HfGe2Si3N8 (space group Pm, No. 6)
functional: DFT (PBEsol)
remark: doubtful
hole mass (harmonic mean over directions): 1.389 m_e

GaAlN2 (space group Pmn21, No. 31), (001) plane strained biaxially by +0.8%
functional: DFT (PBE)
hole mass (harmonic mean over directions): 0.565 m_e
energy relative to the unstrained cell: 1.796 meV/atom
mean in-plane stress, positive in tension: 3.300 GPa

La2YLuO6 (space group Pm, No. 6), -2.4% [010] uniaxial strain
functional: DFT (PBE)
remark: doubtful
hole mass (harmonic mean over directions): 2.381 m_e

YAl3InN5 (space group Imm2)
functional: SCAN
hole mass (harmonic mean over directions): 0.486 m_e

GaFe3O6 (space group R3, No. 146)
functional: DFT (PBEsol)
remark: doubtful
hole mass (harmonic mean over directions): 1.772 m_e

cubic CsPbBr3 (space group Pm-3m), +1.2% uniaxial strain along [110]
functional: DFT (PBEsol)
hole mass (harmonic mean over directions): 0.136 m_e
energy relative to the unstrained cell: 0.248 meV/atom
uniaxial stress, positive in tension: 0.170 GPa
measured: unstrained CsPbBr3 (Pnma): hole mass 0.26 m_e (angle-resolved photoelectron spectroscopy)

Cs2LiLuCl6 (space group R-3m, No. 166), -1.2% [11-20] uniaxial strain
functional: DFT (LDA)
hole mass (harmonic mean over directions): 1.241 m_e
energy relative to the unstrained cell: 0.518 meV/atom
uniaxial stress, positive in tension: -0.498 GPa

4H-ZnS
functional: DFT (PBE)
hole mass (harmonic mean over directions): 0.399 m_e
measured: ZnS (phase not stated): hole mass 0.59 m_e

InAlN2 (space group P3m1), +1.5% biaxial strain in the (0001) plane
functional: DFT (PBEsol)
hole mass (harmonic mean over directions): 0.401 m_e
energy relative to the unstrained cell: 5.384 meV/atom
mean in-plane stress, positive in tension: 4.332 GPa

SiGeO4 (space group P21), -3% biaxial strain in the (001) plane
functional: RPBE
remark: doubtful
hole mass (harmonic mean over directions): 3.402 m_e

AsAlO3 (space group R3m), at 3 GPa
functional: PBEsol+D3(BJ)
hole mass (harmonic mean over directions): 1.323 m_e

AlN, sheared by +2.4% between the [0001] and [11-20] axes
functional: DFT (r2SCAN)
hole mass (harmonic mean over directions): 0.718 m_e
energy relative to the unstrained cell: 2.317 meV/atom
shear stress: 2.978 GPa

YSc3InN5 (space group Cmcm, No. 63)
functional: revPBE
hole mass (harmonic mean over directions): 0.429 m_e

GaBN2 (space group P-4m2)
functional: DFT (PBEsol)
hole mass (harmonic mean over directions): 0.539 m_e

NbOBrI, atomically thin sheet, +1.5% in-plane biaxial strain
functional: LAK
remark: doubtful
hole mass (harmonic mean over directions): 1.740 m_e

Sn3CO8 (space group C2, No. 5)
functional: DFT (PBEsol)
remark: doubtful
hole mass (harmonic mean over directions): 3.047 m_e

GaAl3O6 (space group R3, No. 146), +3% [0001] uniaxial strain
functional: PBE+D3(BJ)
remark: doubtful
hole mass (harmonic mean over directions): 1.807 m_e

TiMoN2F4 (space group Amm2, No. 38)
functional: AM05
remark: doubtful
hole mass (harmonic mean over directions): 0.613 m_e

Zr3N4 (space group Fd-3m)
functional: DFT (LDA)
remark: doubtful
hole mass (harmonic mean over directions): 0.630 m_e

K2GeF6 (space group P-3m1)
functional: DFT (PBEsol)
remark: doubtful
hole mass (harmonic mean over directions): 6.397 m_e

Al3PAs2 (space group P3m1, No. 156)
functional: DFT (LDA)
hole mass (harmonic mean over directions): 0.280 m_e

natisite-type Li2TiSiO5
functional: DFT (r2SCAN)
hole mass (harmonic mean over directions): 1.521 m_e

GaAlAsSb (space group R3m, No. 160), (0001) plane strained biaxially by +3%
functional: DFT (PBEsol)
remark: doubtful: the gap is so narrow that the bands may be inverted
hole mass (harmonic mean over directions): 0.096 m_e

HfSi7C8 (space group Pm, No. 6)
functional: GFN1-xTB (tight binding)
remark: doubtful
hole mass (harmonic mean over directions): 4.383 m_e

In2GaP3 (space group I-4m2, No. 119)
functional: WC
hole mass (harmonic mean over directions): 0.143 m_e

TaVO5 (space group Pm, No. 6)
functional: DFT (PBE)
hole mass (harmonic mean over directions): 1.867 m_e

Al4PSbAs2 (space group I-4, No. 82), (110) plane strained biaxially by +2.4%
functional: DFT (r2SCAN)
hole mass (harmonic mean over directions): 0.262 m_e
energy relative to the unstrained cell: 12.94 meV/atom
mean in-plane stress, positive in tension: 3.547 GPa

Ga8Te3Se3S2 (space group P3m1, No. 156)
functional: PBE+D3(BJ)
remark: doubtful: the gap is so narrow that the bands may be inverted
hole mass (harmonic mean over directions): 0.263 m_e

Si5C4Ge (space group I-4)
functional: rSCAN
hole mass (harmonic mean over directions): 0.609 m_e

Ca2ZrPbO6 (space group P4/mmm, No. 123)
functional: DFT (PBE)
hole mass (harmonic mean over directions): 0.779 m_e

PbGeTi2O6 (space group I4mm, No. 107), (001)-plane biaxial strain: -3%, cell clamped out of plane
functional: DFT (PBE)
hole mass (harmonic mean over directions): 0.715 m_e
energy relative to the unstrained cell: 20.68 meV/atom
mean in-plane stress, positive in tension: -8.318 GPa

LiPSe2 (space group Cc, No. 9)
functional: DFT (LDA)
hole mass (harmonic mean over directions): 0.582 m_e